With PET-MAD-S 1.6 (machine-learned potential), we obtain for monoclinic HfTiPt2S8 in C2/m a cell volume per atom of 20.7 A^3/atom.
With MACE-MPA-0 (machine-learned potential), we obtain for tetragonal BaNi2AsBi in I4mm a cell volume per atom of 23.0 A^3/atom.
With GGA-PBEsol, we obtain for monoclinic Pb6SSe3Te2 in Pm (+3% uniaxial strain along [001]) a cell volume per atom of 29.8 A^3/atom.
With r²SCAN, we obtain for orthorhombic Al2TaNbO8 in Immm a cell volume per atom of 10.3 A^3/atom.
Calculations on hexagonal HCdOCl in P63mc with GGA-PBE yield a cell volume per atom of 16.1 A^3/atom. As measured, it has a volume of 14.87 Å³/atom (diffraction).
With GGA-PBEsol, we obtain for trigonal HfZrSiO6 in P3m1 a cell volume per atom of 9.8 A^3/atom.
Calculations on monoclinic Mn3WP2As2 in Pm with PET-OMat-S (machine-learned potential) yield a cell volume per atom of 14.0 A^3/atom.
Calculations on trigonal Al2B4N5P in P3m1 with rev-vdW-DF2 yield a cell volume per atom of 9.4 A^3/atom.
With GGA-PBEsol, we obtain for Pt5InPb in P4/mmm a cell volume per atom of 17.8 A^3/atom.
Calculations on tetragonal H4ScNF4 in I4/mcm (at 4 GPa) with r2SCAN+D3(BJ) yield a cell volume per atom of 9.2 A^3/atom. As measured, H4ScNF4 (Pnma) at ambient pressure has a volume of 10.73 Å³/atom (93 K, diffraction).
With PET-MAD-S 1.6 (machine-learned potential), we obtain for NiCu2O4 in I41/a a cell volume per atom of 9.6 A^3/atom.
Calculations on Pb3SnO4 in Pm (-1% biaxial strain in the (001) plane) with rev-vdW-DF2 yield a cell volume per atom of 18.9 A^3/atom.
With PET-OMat-S (machine-learned potential), we obtain for MgHgZnO3 in Cm (at 8 GPa) a cell volume per atom of 13.2 A^3/atom.
With Tersoff (force field), we obtain for BC8 Ge (at 4 GPa) a cell volume per atom of 20.0 A^3/atom. Measurements on Ge (Fd-3m) at ambient pressure find a volume of 22.63 Å³/atom (298 K, diffraction).
Calculations on tetragonal HfSn3O8 in I-42m with SevenNet-l3i5 (machine-learned potential) yield a cell volume per atom of 11.8 A^3/atom.
With rev-vdW-DF2, we obtain for rhombohedral Ge2As2STe4 in R3m a cell volume per atom of 26.7 A^3/atom.